{"formula": "ZrTi2Pt9", "sg": "No. 123", "case": "neutral Pt antisite on the Ti site, 24-atom supercell", "xc": "r2SCAN meta-GGA", "remark": "doubtful: the average over energy may be far from the value at the Fermi level itself, and can even change the other way", "electronic density of states near the Fermi level (within about 0.4 eV) [states/eV per atom]": 0.508}
{"formula": "Ca6ZnAl", "sg": "C2/m", "case": "neutral Ca vacancy (13-fold site), 32-atom cell", "xc": "DFT-LDA", "electronic density of states near the Fermi level (within about 0.4 eV) [states/eV per atom]": 0.945}
{"formula": "B2 ruthenium monoaluminide", "sg": "No. 221", "case": "Re incorporated on the Ru sublattice, 1 out of 16", "xc": "HSE06 hybrid DFT", "electronic density of states near the Fermi level (within about 0.4 eV) [states/eV per atom]": 0.489}
{"formula": "Zr2GaSb3", "sg": "P-4m2", "case": "Sn substituting for Ga, 1 in 4", "xc": "HSE06 hybrid DFT", "electronic density of states near the Fermi level (within about 0.4 eV) [states/eV per atom]": 0.285}
{"formula": "Ag5Pd3", "sg": "No. 12", "xc": "r2SCAN meta-GGA", "electronic density of states near the Fermi level (within about 0.4 eV) [states/eV per atom]": 0.353, "mixing energy relative to Ag and Pd in the P63/mmc structure [meV atom⁻¹]": -75.54}
{"formula": "Zr2ZnN", "sg": "No. 63", "xc": "HSE06 hybrid DFT", "electronic density of states near the Fermi level (within about 0.4 eV) [states/eV per atom]": 0.349}
{"formula": "Sc9ZrAl2", "sg": "No. 123", "case": "Si incorporated on the Al sublattice, 1 out of 4", "xc": "DFT (PBEsol)", "electronic density of states near the Fermi level (within about 0.4 eV) [states/eV per atom]": 1.295}
{"formula": "Ta4GaSe4S4", "sg": "No. 216", "xc": "optB88-vdW", "electronic density of states near the Fermi level (within about 0.4 eV) [states/eV per atom]": 0.560}
{"formula": "hcp elemental ruthenium", "sg": "No. 194", "case": "Ag on a lattice site, 6.25% Ag-doped", "xc": "DFT-LDA", "electronic density of states near the Fermi level (within about 0.4 eV) [states/eV per atom]": 0.933}
{"formula": "Fe4CoAl", "sg": "No. 123", "case": "neutral Fe antisite on the Al site, 24-atom supercell", "xc": "r2SCAN meta-GGA", "electronic density of states near the Fermi level (within about 0.4 eV) [states/eV per atom]": 0.560, "spin polarization P close to the Fermi level [%]": -45.33, "net spin magnetization integrated over the cell [Bohr magnetons]": 51.78, "largest local spin magnetic moment μ_spin [Bohr magnetons]": 2.934}
{"formula": "ZrTa4C3", "sg": "No. 194", "xc": "r2SCAN-L", "electronic density of states near the Fermi level (within about 0.4 eV) [states/eV per atom]": 0.499}
{"formula": "CaCu4P2", "sg": "R-3m", "case": "O substituting for P, 1 in 8", "xc": "r2SCAN+rVV10", "electronic density of states near the Fermi level (within about 0.4 eV) [states/eV per atom]": 0.197}
{"formula": "ZrTiW2Si8", "sg": "No. 21", "case": "neutral Ti antisite on the Si site (next to 5 Si, 1 Ti, 3 W and 1 Zr), 24-atom supercell", "xc": "OFR2", "electronic density of states near the Fermi level (within about 0.4 eV) [states/eV per atom]": 0.343}
{"formula": "BaAgIn6", "sg": "No. 123", "xc": "BLYP", "electronic density of states near the Fermi level (within about 0.4 eV) [states/eV per atom]": 0.341}
{"formula": "La2Pd3RuGe4", "sg": "No. 115", "case": "neutral missing La atom, 30-atom supercell", "xc": "HSE12s", "electronic density of states near the Fermi level (within about 0.4 eV) [states/eV per atom]": 0.366}
{"formula": "Ti4NbAl11", "sg": "No. 99", "xc": "optB88-vdW", "electronic density of states near the Fermi level (within about 0.4 eV) [states/eV per atom]": 0.434}
{"formula": "NiPtAl", "sg": "No. 62", "xc": "TM", "electronic density of states near the Fermi level (within about 0.4 eV) [states/eV per atom]": 0.570}
{"formula": "Zr3RuRh2", "sg": "No. 164", "case": "Ti incorporated on the Zr sublattice (next to 5 Rh and 3 Ru), 1 out of 18", "xc": "r2SCAN meta-GGA", "electronic density of states near the Fermi level (within about 0.4 eV) [states/eV per atom]": 0.858}
{"formula": "hexagonal FeGe", "sg": "P6/mmm", "xc": "HSE12", "electronic density of states near the Fermi level (within about 0.4 eV) [states/eV per atom]": 0.269, "spin polarization P close to the Fermi level [%]": 6.77, "largest local spin magnetic moment μ_spin [Bohr magnetons]": 2.747, "measured": "ordered moment = 1.6 μB (single crystal, for Fe, 4.2 K, single-crystal neutron diffraction)"}
{"formula": "Ir5Sn7", "sg": "No. 107", "case": "Sb incorporated on the Sn sublattice (site 2 of 3), 1 out of 21", "xc": "r2SCAN meta-GGA", "electronic density of states near the Fermi level (within about 0.4 eV) [states/eV per atom]": 0.335}
{"formula": "SrY2Ag2Al7", "sg": "No. 166", "xc": "HSEsol", "electronic density of states near the Fermi level (within about 0.4 eV) [states/eV per atom]": 0.325}
{"formula": "YbAgGe", "sg": "No. 189", "xc": "DFT-LDA", "electronic density of states near the Fermi level (within about 0.4 eV) [states/eV per atom]": 0.541}
{"formula": "Ca2BiSb", "sg": "No. 160", "case": "neutral native Bi interstitial, 32-atom supercell", "xc": "HSE06 hybrid DFT", "electronic density of states near the Fermi level (within about 0.4 eV) [states/eV per atom]": 0.214}
{"formula": "Hf4Ti3C3N4", "sg": "No. 160", "xc": "DFT (PBEsol)", "electronic density of states near the Fermi level (within about 0.4 eV) [states/eV per atom]": 0.304}
{"formula": "Ti6MnIn2", "sg": "No. 189", "case": "Zn incorporated on the In sublattice, 1 out of 6", "xc": "r2SCAN meta-GGA", "electronic density of states near the Fermi level (within about 0.4 eV) [states/eV per atom]": 1.078}
{"formula": "Sr2Pd5P2", "sg": "No. 123", "case": "neutral B interstitial, 36-atom supercell", "xc": "r2SCAN meta-GGA", "electronic density of states near the Fermi level (within about 0.4 eV) [states/eV per atom]": 0.305}
{"formula": "MgAgSn", "sg": "No. 216", "case": "neutral Mg antisite on the Ag site, 24-atom supercell", "xc": "DFT-LDA", "electronic density of states near the Fermi level (within about 0.4 eV) [states/eV per atom]": 0.338}
{"formula": "TiW2MoAl12", "sg": "No. 25", "case": "neutral missing Al atom (site 1 of 8), 32-atom supercell", "xc": "HSE06 hybrid DFT", "electronic density of states near the Fermi level (within about 0.4 eV) [states/eV per atom]": 0.114}
{"formula": "Mg5ZnGa4", "sg": "No. 123", "case": "neutral Zn antisite on the Ga site (site 2 of 2), 40-atom supercell", "xc": "HSE06 hybrid DFT", "electronic density of states near the Fermi level (within about 0.4 eV) [states/eV per atom]": 0.305}
{"formula": "LiYbW2O8", "sg": "No. 13", "case": "neutral missing W atom, 48-atom supercell", "xc": "DFT (PBEsol)", "remark": "doubtful", "electronic density of states near the Fermi level (within about 0.4 eV) [states/eV per atom]": 1.508}
{"formula": "MgScZnIn", "sg": "No. 216", "case": "Li incorporated on the Mg sublattice, 1 out of 8", "xc": "HSE06 hybrid DFT", "electronic density of states near the Fermi level (within about 0.4 eV) [states/eV per atom]": 0.285}
{"formula": "V3CrMn", "sg": "C2/c", "case": "Re substituting for Mn, 1 in 6", "xc": "r2SCAN meta-GGA", "electronic density of states near the Fermi level (within about 0.4 eV) [states/eV per atom]": 0.777}